Calculated properties

| compound | space group | case | experiment | functional | remark | result |
|---|---|---|---|---|---|---|
| In4P3Sb | No. 160 | (11-20) face, 6.4 Å film | - | hybrid DFT (HSE06) | - | calculated smallest valence-to-conduction band gap at the same k-point 1.184 eV |
| Ga2AlP3 | No. 5 | (100) face, 17.3 Å film | - | HSE06@PBE | - | calculated smallest valence-to-conduction band gap at the same k-point 1.841 eV |
| strontium tellurate (SrTeO4) | No. 13 | (001) face, 10.6 Å film | - | HISS+SOC | - | calculated smallest valence-to-conduction band gap at the same k-point 4.896 eV |
| MgCdZn2Se4 | No. 8 | (010) face, 8.2 Å film | - | hybrid DFT (HSE06) | - | calculated smallest valence-to-conduction band gap at the same k-point 2.869 eV |
| RbScO2 | - | thin film exposing the (110) face, about 10 Å thick (on the ordered crystal's own axes), with K for the outermost Rb | - | hybrid DFT (HSE06) | - | calculated smallest valence-to-conduction band gap at the same k-point 4.063 eV |
| MgHfPt2Bi2 | No. 122 | (110) face, 4.6 Å film | - | hybrid DFT (HSE06) | - | calculated smallest valence-to-conduction band gap at the same k-point 0.467 eV |
| In2GeS | No. 122 | (110) face, 6.3 Å film | - | sX-LDA | - | calculated smallest valence-to-conduction band gap at the same k-point 0.636 eV |
| In2PbF4 | No. 139 | - | - | LDA (VWN) | - | calculated smallest valence-to-conduction band gap at the same k-point 2.006 eV |
| Ge2SnF8 | No. 12 | - | - | r2SCAN+rVV10+SOC | - | calculated smallest valence-to-conduction band gap at the same k-point 3.943 eV |
| La5PAs4 | No. 71 | - | - | r2SCAN+D3(BJ)-ATM | doubtful: the gap is so narrow that the bands may be crossed or inverted | calculated smallest valence-to-conduction band gap at the same k-point 0.354 eV |
| In4GaAs5 | I-4 | - | In0.8Ga0.2As (alloy, zinc blende, F-43m): band gap = 0.55 eV (film, 77 K, photoluminescence) | HISS | - | calculated smallest valence-to-conduction band gap at the same k-point 0.825 eV; hole effective mass mh* harmonically averaged over directions 0.102 m_e |
| MgCd2STe2 | No. 8 | (010) face, 6.6 Å film | - | PBEsol+D3(BJ) | - | calculated smallest valence-to-conduction band gap at the same k-point 2.079 eV |
| PtSSe | No. 12 | - | - | HSE06+D3 | - | calculated smallest valence-to-conduction band gap at the same k-point 1.241 eV |
| SnGe3Se3Te | Cm | - | - | rSCAN | - | calculated smallest valence-to-conduction band gap at the same k-point 0.625 eV |
| CoAsTe | No. 198 | (001) face, 5.9 Å film | - | GW (G0W0@r2SCAN) | doubtful | calculated smallest valence-to-conduction band gap at the same k-point 0.936 eV |
| ZrOTe | P4/nmm | sheet, 1 layer | - | HSE06+D3 | - | calculated smallest valence-to-conduction band gap at the same k-point 1.679 eV; hole effective mass mh* harmonically averaged over directions 0.300 m_e |